Calculated properties

- MnGeF4 in Pmn21: DFT-HSE06 theoretical band gap E_g 5.1 eV
- Cs3(BF4)F2 in Cmc21: DFT-HSE06 theoretical band gap E_g 6.8 eV
- Li2Pu2Br7 in P-1: DFT-HSE06 theoretical band gap E_g 0.7 eV
- K4Y3ScSe8 in R-3m: DFT-HSE06 theoretical band gap E_g 2.6 eV
- Cs2CeCu2Se4 in C2/m: DFT-HSE06 theoretical band gap E_g 1.1 eV
- Fr2AgInBr6 in Fm-3m: r2SCAN+rVV10 theoretical band gap E_g 0.7 eV
- C14H19BO4 in P21: r2SCAN+rVV10 theoretical band gap E_g 4.1 eV
- CaTiN2 in Pna21: DFT-r2SCAN theoretical band gap E_g 2.4 eV
- RbBiCoF6 in P3: DFT-HSE06 theoretical band gap E_g 4.8 eV
- SrCaCoO4 in P-1: r2SCAN+U theoretical band gap E_g 1.8 eV
- HfTiAs2Te2 in Imm2: DFT-r2SCAN theoretical band gap E_g 0.0 eV
- Ag2HgSiSe3S in Cm: DFT-HSE06 theoretical band gap E_g 1.2 eV
- Ba3YIrO6 in R-3c: DFT-HSE06 theoretical band gap E_g 3.4 eV
- spinel ZnCo2O4: DFT-HSE06 theoretical band gap E_g 4.0 eV [expt.: ZnCo2O4 (Fd-3m): optical gap 2.26 eV (film, optical transmission)]
- Na5TlS4 in P21/m: DFT-HSE06 theoretical band gap E_g 2.3 eV
- NaCd2MoF8 in Cmmm: r2SCAN+U theoretical band gap E_g 2.9 eV